ZrIn3 (I4/mmm): theory against experiment

### Lattice constant c
| source | value | notes |
|---|---|---|
| r2SCAN | 9.886 Å | calculated |
| measured | 9.786 Å | D022 |

### Lattice constant a
| source | value | notes |
|---|---|---|
| r2SCAN | 4.255 Å | calculated |
| measured | 4.248 Å | powder X-ray diffraction |